Q: What does r2SCAN give for 3R-InAgO2?
A: The shear modulus of elasticity is 32 GPa and the E is 88 GPa.

Task: estimate the HSE06 result for double perovskite MoNiBa2O6 (space group #225).
Answer: average volume per atom 13 Å3/atom
Measurements on it find a volume of 13.03 Å³/atom (diffraction).

Task: estimate the diffusion Monte Carlo on cohesion (with LDA's fixed nodes, against r2SCAN+rVV10) result for SiAs4Te7 (space group #164).
Answer: diffusion Monte Carlo correction to the cohesive energy -0.10 eV per atom

Task: estimate the r2SCAN+rVV10 result for the (20-21) surface plane of MgCsBr3 (space group #194).
Answer: surface energy 0.3 J m⁻²

Task: estimate the r2SCAN+U result for Fe7O8 (space group #2).
Answer: density ρ 5.44 g/cc and decomposition energy (negative if stable) 69 meV atom⁻¹

Q: What does r2SCAN give for the (0 1 0) surface plane of NiMg6 (space group #2) (spin-restricted)?
A: The surface energy is 0.8 J m⁻².

Q: What does RPBE give for Al2CS (space group #122) (compare: mixture)?
A: The volume V from the Hammer–Hansen–Nørskov functional (RPBE) is 15.80 Å3/atom and the energy of formation E_f at the RPBE level is -0.515 eV per atom.

Task: estimate the rev-vdW-DF2 result for GaAsSe3 (space group Cmc21).
Answer: net magnetization 0.0 μB per atom

Q: What does r2SCAN give for FeB-type ZrSi?
A: The density ρ is 5.61 g/cc, the decomposition energy (negative if stable) is -102 meV atom⁻¹, the E_coh is 6.15 eV per atom and the density of states at the Fermi level is 0.22 per eV per atom.
In the lab, it shows a density of 5.56 g/cm³ (B27 orthorhombic).

Q: What does GW (G₀W₀@r2SCAN) give for PbSr2O4 (space group #55)?
A: The calculated band gap is 3.0 eV.
As measured, PbSr2O4 (Pbam) has an optical gap of 1.75 eV (roughly, at room temperature, by diffuse reflectance, on a powder).

Task: estimate the r2SCAN result for SnCo2Sc6 (space group #71) (remark: the magnetic order is undecided).
Answer: net magnetization 0.0 μB per atom

Q: What does r2SCAN give for Ta2Si (space group #140) (spin-restricted)?
A: The compression modulus is 229 GPa.

Task: estimate the r2SCAN result for paramontroseite VO2 (space group Pnma).
Answer: max. atomic moment 0.85 μB, spontaneous magnetization 0.37 T, absolute value of the spin polarization at EF 100 % and E(lowest non-FM order) − E(FM) 14 meV per magnetic atom

Q: What does r2SCAN give for the (0 0 1) surface plane of PtV5 (space group #12)?
A: The work function is 4.3 eV.

Task: estimate the r2SCAN result for monoclinic AgO.
Answer: compression modulus 76 GPa

Task: estimate the r2SCAN+U result for Er2ZnSe2O14Te2 (space group #2) (remark: 4f moments left out).
Answer: net magnetization 0.0 μB per atom

Q: What does r2SCAN give for Y(CO3)2 (space group I-42d)?
A: The net magnetization is 0.1 μB per atom.

Q: What does PBEsol+DMFT at 600 K with a fixed double counting give for Fe3Ni2 (space group P4/mmm)?
A: The relative DMFT spectral weight of the magnetic ions at the poorer gap edge (taken as 0 for no gap or a gap set by a wide band) is 0.00 % and the mean persistent Fe moment (DMFT) is 2.02 μB.

Q: What does HSE06 give for RuMnLa3S7 (space group #4)?
A: The calculated band gap is 0.6 eV.

Q: What does PBEsol give for W2C (space group Pbcn)?
A: The shear modulus of elasticity is 180 GPa and the E is 462 GPa.
In the lab, W2C (phase not stated) shows a Young's modulus of 414 GPa (278 K).

Task: estimate the HSE06 result for bismuthinite (Bi2S3) (space group #62).
Answer: calculated minimum vertical gap between the valence and conduction bands 2.00 eV
As measured, Bi2S3 (Pnma) has a smallest direct gap of 1.7 eV (electrodeposited film).

Task: estimate the r2SCAN+U+rVV10 result for V4O7 (space group P-1).
Answer: net magnetization 0.5 μB per atom

Q: What does r2SCAN+rVV10 give for Li2(NH3)8Te2 (space group P-1)?
A: The ΔEf is -0.5 eV per atom.

Q: What does AFQMC on the volume (with the RPA's size correction and r2SCAN+rVV10's curve) give for Ga2Se2S (space group #44)?
A: The bulk modulus K calculated with AFQMC is 39.6 GPa and the equilibrium volume V0 from auxiliary-field QMC is 23.47 Å3/atom.

Task: estimate the r2SCAN result for Zn2As2O7 (space group #12).
Answer: net magnetization 0.0 μB per atom

Q: What does r2SCAN give for FeHf (space group #221)?
A: The net magnetization is 0.0 μB per atom.

Task: estimate the r2SCAN result for AlZn2AgTe4 (space group #82).
Answer: density ρ 5.44 g/cc and E_coh 2.80 eV per atom

Q: What does LDA+U, by the generalised Bloch theorem give for Cr2FeLi3O6 (space group #12)?
A: The spin-spiral energy gain over the lowest collinear state from the generalized Bloch theorem is 0.0 meV per magnetic atom.

Q: What does r2SCAN give for Sc5Li3S8 (space group #166)?
A: The compression modulus is 75 GPa.

Q: What does evGW0 give for AlLiSe2 (space group #33)?
A: The calculated band gap is 5.2 eV.
As measured, it has a band gap of 3.6 eV (powder, optical band gap).

Q: What does r2SCAN give for AlNi7As2 (space group #139)?
A: The average volume per atom is 12 Å3/atom.

Task: estimate the HSE06 result for Mn3Cu2O8 (space group #12).
Answer: max. atomic moment 2.59 μB, spontaneous magnetization 0.62 T and E(lowest non-FM order) − E(FM) -23 meV per magnetic atom